Computed values

Q: What does LDA give for Sn substituting for Al in PtCuAl4 (I422) (1 in 16)?
A: The lattice constant a is 6.083 Å, the lattice constant c is 4.948 Å, the mean distance from the doped site to its 15 nearest neighbours is 3.024 Å and the change in volume per atom is 1.928 %.

Task: estimate the r²SCAN result for AlAs₅Ga₄ (#82).
Answer: lattice constant a 8.963 Å and lattice constant c 5.670 Å

Q: What does PBE give for HfO₄Zr (#65)?
A: The lattice constant a is 6.908 Å, the lattice constant b is 6.920 Å and the lattice constant c is 3.252 Å.

Q: What does PBE give for a substitutional vanadium impurity at the W site in Mo₂N₅TaW₂ (#187) (1 in 8)?
A: The lattice constant a is 2.886 Å, the lattice constant c is 14.32 Å, the mean distance from the doped site to its 6 nearest neighbours is 2.159 Å and the change in volume per atom is -0.785 %.

Task: estimate the PBEsol result for HfWO5 (Pmma).
Answer: lattice constant a 7.361 Å, lattice constant b 3.826 Å, lattice constant c 6.226 Å, density 8.379 g/cm³, mean distance to the nearest neighbour 1.915 Å and mean distance from Hf to its 7 nearest neighbours 2.195 Å

Task: estimate the PBEsol result for AuInTe₂ (#156).
Answer: lattice constant a 4.542 Å, lattice constant c 7.356 Å, density 7.165 g/cm³, mean distance to the nearest neighbour 2.749 Å and shortest distance between two atoms 2.658 Å

Q: What does PBEsol give for CoCu (P-3m1)?
A: The lattice constant a is 2.478 Å, the lattice constant c is 8.174 Å, the density is 9.359 g/cm³, the mean distance to the nearest neighbour is 2.430 Å and the shortest distance between two atoms is 2.382 Å.

Q: What does PBE give for CSi₅Sn₂ (#8)?
A: The lattice constant a is 6.741 Å, the lattice constant b is 3.897 Å, the lattice constant c is 13.06 Å, the density is 3.833 g/cm³, the mean distance to the nearest neighbour is 2.266 Å and the mean distance from C to its 4 nearest neighbours is 2.239 Å.

Q: What does r²SCAN give for a substitutional Zr impurity at the Y site (Zr_Y) in AlB2-type B₂Y (1 in 8)?
A: The lattice constant a is 3.284 Å, the lattice constant c is 3.820 Å, the mean distance from the doped site to its 12 nearest neighbours is 2.645 Å and the change in volume per atom is -2.106 %.

Q: What does PBE give for a substitutional Cd impurity at the Ga site (Cd_Ga) in Heusler Co₂GaMn (#225) (1 in 8)?
A: The lattice constant a is 5.747 Å, the mean distance from the doped site to its 8 nearest neighbours is 2.578 Å and the change in volume per atom is 1.630 %.

Task: estimate the PBEsol result for η-AuSn₄ (#68).
Answer: lattice constant a 6.549 Å, lattice constant b 11.73 Å, lattice constant c 6.441 Å, density 9.020 g/cm³, mean distance to the nearest neighbour 2.855 Å and shortest distance between two atoms 2.855 Å
Experiment gives it a = 6.547, b = 11.757, c = 6.496 Å (X-ray diffraction, on the paper's own axes). Experiment gives AuSn4 (Aea2) a density of 8.931 g/cm³ (297.8 K, specific gravity of alloy at this composition).

Task: estimate the PBE result for a substitutional Ge impurity at the In site (Ge_In) (site 1 of 2) in AgCuIn₂Te₄ (#82) (1 in 8).
Answer: lattice constant a 6.434 Å, lattice constant c 12.69 Å, mean distance from the doped site to its 4 nearest neighbours 2.786 Å and change in volume per atom -0.508 %

Task: estimate the PBEsol result for NbC (P63/mmc).
Answer: lattice constant a 3.122 Å, lattice constant c 10.67 Å, density 7.734 g/cm³, mean distance to the nearest neighbour 2.213 Å and shortest distance between two atoms 2.183 Å
Measurements on NbC (rock-salt, Fm-3m) find a density of 7.6 g/cm³.

Q: What does PBE+D3(BJ) give for a substitutional Ga impurity at the Ti site (Ga_Ti) in MoS₂Te₂Ti (#156) (1 in 4)?
A: The lattice constant a is 3.391 Å, the lattice constant c is 13.08 Å, the mean distance from the doped site to its 3 nearest neighbours is 2.257 Å and the change in volume per atom is 2.413 %.

Q: What does PBEsol give for Mg substituting for Li in LiAgCl2 (R-3m) (1 in 7)?
A: The lattice constant a is 3.669 Å, the lattice constant c is 22.16 Å, the mean distance from the doped site to its 6 nearest neighbours is 2.488 Å and the change in volume per atom is 1.403 %.

Q: What does PBEsol give for GeN₄Si₂ (#6)?
A: The lattice constant a is 7.739 Å, the lattice constant b is 2.967 Å and the lattice constant c is 7.768 Å.

Task: estimate the r²SCAN result for a substitutional Pb impurity at the Ga site (Pb_Ga) (site 2 of 3) in AlGa₃S₆ (#146) (1 in 9).
Answer: lattice constant a 6.191 Å, lattice constant c 16.84 Å, mean distance from the doped site to its 6 nearest neighbours 2.766 Å and change in volume per atom 3.982 %

Task: estimate the PBE result for a sheet of Br₄CdHg.
Answer: lattice constant a 4.095 Å, lattice constant b 7.113 Å, mean distance to the nearest neighbour 2.834 Å, height between the outermost atoms 3.172 Å and mean distance from Cd to its 6 nearest neighbours 2.828 Å

Task: estimate the r²SCAN result for a substitutional Ta impurity at the Hf site (Ta_Hf) (site 1 of 2) in Hf₃O₈Zr (#115) (16.7% Ta).
Answer: lattice constant a 3.576 Å, lattice constant c 10.34 Å, mean distance from the doped site to its 4 nearest neighbours 1.992 Å and change in volume per atom -0.108 %

Task: estimate the r²SCAN result for Ge₃N₈Si₂Sn (#6).
Answer: lattice constant a 7.964 Å, lattice constant b 3.076 Å and lattice constant c 8.071 Å

Q: What does r²SCAN give for Pb₂STe (#25)?
A: The lattice constant a is 4.422 Å, the lattice constant b is 6.268 Å, the lattice constant c is 4.607 Å, the density is 7.465 g/cm³, the mean distance to the nearest neighbour is 2.987 Å and the mean distance from Te to its 6 nearest neighbours is 3.186 Å.

Task: estimate the r²SCAN result for AlN₃Sc₂ (#123).
Answer: lattice constant a 3.105 Å and lattice constant c 13.06 Å

Q: What does PBE give for Al₄NbTi (#38)?
A: The lattice constant a is 3.792 Å, the lattice constant b is 3.924 Å, the lattice constant c is 13.21 Å, the density is 4.200 g/cm³, the mean distance to the nearest neighbour is 2.730 Å and the shortest distance between two atoms is 2.729 Å.

Task: estimate the PBE result for Fe substituting for Ti (6-fold site) in BaSrTi2O6 (P4mm) (1 in 6).
Answer: lattice constant a 3.960 Å, lattice constant c 8.076 Å, mean distance from the doped site to its 6 nearest neighbours 1.969 Å and change in volume per atom -1.114 %

Q: What does PBE give for B11 AgTi?
A: The lattice constant a is 2.914 Å, the lattice constant c is 8.220 Å, the density is 7.407 g/cm³, the mean distance to the nearest neighbour is 2.854 Å and the shortest distance between two atoms is 2.793 Å.
Experiment gives it a = 2.903 Å.

Task: estimate the PBEsol result for N₂OSi₂ (#36).
Answer: lattice constant a 8.921 Å, lattice constant b 5.518 Å and lattice constant c 4.865 Å
When it is measured, a = 8.871, b = 5.491, c = 4.85 Å (diffraction, on the paper's own axes).

Task: estimate the PBEsol result for CoNi₂Si₆ (#71).
Answer: lattice constant a 3.779 Å, lattice constant b 5.349 Å, lattice constant c 11.32 Å, density 5.005 g/cm³, mean distance to the nearest neighbour 2.302 Å and shortest distance between two atoms 2.294 Å

Q: What does PBEsol give for a sheet of Sb₂SeTe₂ (under +0.75% of biaxial strain in its plane)?
A: The lattice constant a is 4.189 Å and the height between the outermost atoms is 7.168 Å.

Task: estimate the LDA result for Cl substituting for O (next to 1 Al and 3 Ga) in Al2InGaO6 (P-3m1) (5.56% Cl).
Answer: lattice constant a 3.177 Å, lattice constant c 12.13 Å, mean distance from the doped site to its 4 nearest neighbours 2.360 Å and change in volume per atom 5.983 %

Task: estimate the PBE result for BiSb (#11).
Answer: lattice constant a 4.763 Å, lattice constant b 4.479 Å, lattice constant c 6.534 Å, density 7.906 g/cm³, mean distance to the nearest neighbour 2.994 Å and β of the conventional cell 94.67 °
As measured, BiSb (R-3m) has a density of 8.392 g/cm³ (284.15 K, specific gravity of Bi-Sb alloy).

Task: estimate the PBEsol result for B2 RhY (#221).
Answer: lattice constant a 3.386 Å, density 8.207 g/cm³, mean distance to the nearest neighbour 2.932 Å and shortest distance between two atoms 2.932 Å
Experiment gives RhY (Pm-3m) a = 3.41 Å (CsCl type, 298 K).

Task: estimate the r²SCAN result for GeO₄Ti (#65).
Answer: lattice constant a 6.389 Å, lattice constant b 6.425 Å, lattice constant c 2.902 Å, density 5.143 g/cm³, mean distance to the nearest neighbour 1.909 Å and shortest distance between two atoms 1.897 Å